According to r2SCAN meta-GGA, MgZn2O3 (No. 14) has a volume of 12.4 Å³/atom. According to r2SCAN+U, LiSr8Cu3(AsO4)7(SO4) (No. 1) has a volume of 15.3 Å³/atom. At the r2SCAN meta-GGA level, MgNiGeO4 (Imma) shows a volume of 10.0 Å³/atom. According to r2SCAN meta-GGA, Au2InAl2Sn (No. 36) has a volume of 20.2 Å³/atom. At the r2SCAN+D4 level, WS2 (No. 190) shows a volume of 19.0 Å³/atom. When WS2 (R3m) is measured, the volume is 17.74 Å³/atom (diffraction). According to r2SCAN+rVV10, Ag2MnSiO4 (No. 31) has a volume of 13.1 Å³/atom. At the r2SCAN meta-GGA level, Mg10In2O13 (P-1) (no spin) shows a volume of 10.2 Å³/atom. According to r2SCAN meta-GGA, Na2Ru2O7 (No. 46) has a volume of 11.8 Å³/atom.